Cs3Ba2Ca8Ge4As2 (I4/mmm) by r2SCAN+rVV10 (remark: the magnetic order is undecided) -> maximum atomic magnetic moment μ_max 0.14 μ_B, μ0M 0.01 T, abs(P(EF)) 31 %
Al₄SiC₄ (Pnma) by HSE06 -> theoretical band-gap energy 2.03 eV [measured: Al4SiC4 (hexagonal, P63mc): band gap = 2.4 eV (single crystal, UV-Vis-NIR transmittance)]